First-principles data

GGA-PBEsol predicts that Ru3Pt (P-6m2) (at the lattice parameters of Ru3Cu) has an ab-plane electron-phonon resistivity at 300 K of 7.418 micro-ohm cm, an e-ph resistivity at 300 K (I ∥ c) of 13.59 micro-ohm cm, an electron-phonon coupling constant λ of 0.363 and an electron mean free path at 300 K of 7.675 nm.
GGA-PBEsol predicts that AgAl3 (I4/mmm) has an ab-plane electron-phonon resistivity at 300 K of 6.167 micro-ohm cm, an e-ph resistivity at 300 K (I ∥ c) of 6.884 micro-ohm cm, an electron-phonon coupling constant λ of 0.538 and an electron mean free path at 300 K of 10.94 nm.
GGA-PBEsol gives face-centered cubic aluminum (uniaxially strained by -1% along [001]) an ab-plane electron-phonon resistivity at 300 K of 2.298 micro-ohm cm, an e-ph resistivity at 300 K (I ∥ c) of 2.320 micro-ohm cm, an electron-phonon coupling constant λ of 0.402 and an electron mean free path at 300 K of 23.42 nm. As measured, unstrained Al (Fm-3m) has a resistivity of 2.8 μΩ cm (bulk value), a resistivity of 2.8 μΩ cm (bulk) and an electron–phonon coupling constant of 0.4 (approximate).
GGA-PBEsol predicts that W3Nb2 (R-3m) (at the lattice parameters of W3Mo2) has an ab-plane electron-phonon resistivity at 300 K of 3.896 micro-ohm cm, an e-ph resistivity at 300 K (I ∥ c) of 4.092 micro-ohm cm, an electron-phonon coupling constant λ of 0.217 and an electron mean free path at 300 K of 21.54 nm.
GGA-PBEsol gives MAX-phase Ti2CGe (+1.5% strain along [0001], no Poisson relaxation) an ab-plane electron-phonon resistivity at 300 K of 15.43 micro-ohm cm, an e-ph resistivity at 300 K (I ∥ c) of 19.57 micro-ohm cm, an electron-phonon coupling constant λ of 0.312 and an electron mean free path at 300 K of 8.547 nm. As measured, unstrained Ti2CGe (211 MAX phase, P63/mmc) has a resistivity of 30 μΩ cm (300 K).
GGA-PBEsol predicts that ordered Ti0.5Hf0.5C (I41/amd) (at the lattice parameters of TiTaC2) has an ab-plane electron-phonon resistivity at 300 K of 13.20 micro-ohm cm, an e-ph resistivity at 300 K (I ∥ c) of 11.84 micro-ohm cm, an electron-phonon coupling constant λ of 0.181 and an electron mean free path at 300 K of 24.09 nm.
GGA-PBEsol predicts that face-centered cubic iridium (under biaxial strain of +3% in the (001) plane, other dimensions fixed) has an ab-plane electron-phonon resistivity at 300 K of 6.131 micro-ohm cm, an e-ph resistivity at 300 K (I ∥ c) of 6.378 micro-ohm cm, an electron-phonon coupling constant λ of 0.498 and an electron mean free path at 300 K of 6.605 nm. In the lab, unstrained Ir (Fm-3m) shows a resistivity of 5.3 μΩ cm (298 K, near room temperature), a resistivity of 4.7 μΩ cm (polycrystal, 273 K, handbook value) and an electron–phonon coupling constant of 0.34 (by McMillan's formula).
GGA-PBEsol gives delta-Pd2Al3 an ab-plane electron-phonon resistivity at 300 K of 5.855 micro-ohm cm, an e-ph resistivity at 300 K (I ∥ c) of 7.851 micro-ohm cm, an electron-phonon coupling constant λ of 0.195 and an electron mean free path at 300 K of 24.23 nm.
GGA-PBEsol gives diplatinum silicide (Pt2Si) (I4/mmm) (external pressure of 6 GPa) an ab-plane electron-phonon resistivity at 300 K of 4.406 micro-ohm cm, an e-ph resistivity at 300 K (I ∥ c) of 3.298 micro-ohm cm, an electron-phonon coupling constant λ of 0.262 and an electron mean free path at 300 K of 38.59 nm. When Pt2Si (I4/mmm) is measured, the resistivity is 35.2 μΩ cm (film, 295 K, four-point probe).
r²SCAN predicts that AlB2-type magnesium diboride (uniaxially strained by -0.8% along [0001]) has an ab-plane electron-phonon resistivity at 300 K of 6.470 micro-ohm cm, an e-ph resistivity at 300 K (I ∥ c) of 5.748 micro-ohm cm, an electron-phonon coupling constant λ of 0.677 and an electron mean free path at 300 K of 19.11 nm. Measurements on unstrained MgB2 (AlB2 type, P6/mmm) find a resistivity of 10 μΩ cm (300 K, clean sample). Measurements on unstrained MgB2 (P6/mmm) find an electron–phonon coupling constant of 0.9 (by McMillan's formula, from measured Tc and average phonon energy, mu* = 0.1 assumed).
r²SCAN gives rock-salt YS (Fm-3m) (-1.6% biaxial strain in the (001) plane) an ab-plane electron-phonon resistivity at 300 K of 20.13 micro-ohm cm, an e-ph resistivity at 300 K (I ∥ c) of 24.91 micro-ohm cm, an electron-phonon coupling constant λ of 0.678 and an electron mean free path at 300 K of 4.674 nm.
r²SCAN gives CuAl3 (I4/mmm) an ab-plane electron-phonon resistivity at 300 K of 4.229 micro-ohm cm, an e-ph resistivity at 300 K (I ∥ c) of 4.887 micro-ohm cm, an electron-phonon coupling constant λ of 0.417 and an electron mean free path at 300 K of 14.52 nm.